Computed values

Compound	Symmetry	Case	Functional	Remark	Result	observed
RhPd2	C2/m	-0.75% uniaxial strain along [100]	PBE	-	longest distance from Rh to its first shell of neighbours 2.804 Å; mean transverse strain 0.253 %	-
hexagonal ScAl3C3	P6_3/mmc, No. 194	(0001) in-plane biaxial strain of +2.25%	HSEsol	-	computed smallest direct gap 2.256 eV	-
Fe3TlSn	Pnma	-	PBE	-	largest spin moment on one atom 2.410 μB	-
orthorhombic CaSbBr	Fmmm, No. 69	-	PBE	-	formation energy -1.1 eV per atom	-
orthorhombic NbO2	Pbca, No. 61	(001) in-plane biaxial strain of +2%	MACE-MPA-0 (machine-learned potential)	-	volume 12 Å³ per atom	unstrained NbO2 (I41/a): volume 11.72 Å³/atom (diffraction)
orthorhombic Na2Ag8Te3Se3	Pmm2, No. 25	-	PBEsol	-	formation energy -0.2 eV per atom	-
tetragonal NaMgBi	P4/nmm, No. 129	-	revTPSS	-	volume 29 Å³ per atom	-
rhombohedral BiMnO3	R3m, No. 160	-	LDA	-	magnetic moment 0.8 μB per atom	BiMnO3 (phase not stated): saturation moment per atom 0.72 μB (polycrystal, bulk)
cubic RbW2O6	Fd-3m, No. 227	-	revPBE	-	computed band gap 0.0 eV	-
Ba2FeNbO6	P4/mmm	+3% biaxial strain in the (001) plane	LDA+U	not the ground state	magnetic moment 0.5 μB per atom	-
rhombohedral KLaTe2	R-3m, No. 166	uniaxial strain ε = -3% along [1-100]	PBEsol	-	static dielectric constant 13	-
orthorhombic Co2NiSi6	Cmcm, No. 63	-	PBEsol	-	volume 13 Å³ per atom	-
hexagonal NbSiC2	P6_3mc, No. 186	-	PBE	-	volume 12 Å³ per atom	-
In3AlAs3P	R3m	-	PET-OMat-S (machine-learned potential)	-	formation energy -0.3 eV per atom	-
MgCdZn2O4	Amm2	+1.5% uniaxial strain along [010]	MACE-MPA-0+D3(BJ) (machine-learned potential)	-	energy relative to the unstrained cell 0.745 meV/atom; uniaxial stress, positive in tension 1.178 GPa	-
rhombohedral SnGeBi2Te5	R3m, No. 160	under biaxial strain of -1.5% in the (0001) plane, other dimensions fixed	rev-vdW-DF2	-	mean distance to the nearest neighbour 3.012 Å; shortest distance from Ge to its first shell of neighbours 2.856 Å; longest distance from Ge to its first shell of neighbours 3.206 Å	-
ZrTe2	-	two-dimensional crystal, with the lattice vectors of TiTe2	LDA	-	computed band gap 0.0 eV	-
rhombohedral Rb2CdSeSO6	R-3m, No. 166	-	r2SCAN	-	electron effective mass 0.69 electron masses	-
rhombohedral ZnSiN2	R3m, No. 160	-	LDA	without LO-TO splitting	highest zone-center phonon 1019 cm⁻¹	-
cubic CuNi4FeS8	F-43m, No. 216	-	PBEsol	-	density of states within about 0.4 eV of the Fermi level 0.581 states/eV per atom	-
AuAlTeSe	Pmm2	at 4 GPa	PBE+D3(BJ)	-	lattice constant a 4.008 Å; lattice constant b 4.037 Å; lattice constant c 5.373 Å; density 8.222 g/cm³; mean distance to the nearest neighbour 2.629 Å; shortest distance from Te to its first shell of neighbours 2.715 Å	-
monoclinic Sn2Si4C5Ge	Cm, No. 8	sheared by +6.75% between the [010] and [100] axes	rev-vdW-DF2	-	density of states within about 0.4 eV of the Fermi level 0.106 states/eV per atom; energy relative to the unstrained cell 17.14 meV/atom; shear stress 5.818 GPa	-
LaLi6Sc	R-3m	-	PBE	without LO-TO splitting	highest zone-center phonon 345 cm⁻¹	-
wurtzite GaAs	P63mc	-0.75% uniaxial strain along [0001]	r2SCAN	without LO-TO splitting	highest zone-center phonon 273 cm⁻¹	GaAs (P63mc): highest zone-centre phonon 267 cm⁻¹ (nanostructure, Raman scattering at room temperature)
cubic Ba3NP	Pm-3m, No. 221	with the lattice vectors of Sr3NP	PBEsol	-	mean distance to the nearest neighbour 2.715 Å; mean distance from the Ba site to its 2 nearest neighbours 2.508 Å	-
tetragonal Mg4Sb2Se	P4/mmm, No. 123	-	PET-OMat-S (machine-learned potential)	doubtful: the cell is unstable against strain in DFT	elastic constant C11 79.18 GPa; elastic constant C12 14.54 GPa; elastic constant C13 16.78 GPa; elastic constant C33 101.8 GPa; elastic constant C44 21.50 GPa	-
trigonal MgZn3O4	P3m1, No. 156	(11-20) in-plane biaxial strain of +2.4%	optB88-vdW	-	energy relative to the unstrained cell 7.853 meV/atom; mean in-plane stress, positive in tension 4.412 GPa	-
cubic Cs2NaAlF6	Fm-3m, No. 225	-	LDA	-	density 4.853 g/cm³; mean distance to the nearest neighbour 2.108 Å; lattice constant a 8.379 Å; mean distance from the Al site to its 6 nearest neighbours 1.824 Å	a = 8.628 Å (cubic elpasolite, high-pressure form)
C15 ZrZn2	-	uniaxial strain ε = -1% along [001]	PBEsol	-	density of states within about 0.2 eV of the Fermi level 1.223 states/eV per atom; energy relative to the unstrained cell 1.045 meV/atom	-
rhombohedral InGaAl2P4	R3m, No. 160	(10-10) in-plane biaxial strain of +0.75%	PBEsol	-	volume 22 Å³ per atom	-
AgZnF3	Pnma	-	r2SCAN	-	computed band gap 2.0 eV	-
Pb2ZrTiO6	P4/mmm	-	PBE	-	transverse speed of sound in a polycrystal 3.236 km/s; elastic Debye temperature 450.3 K	-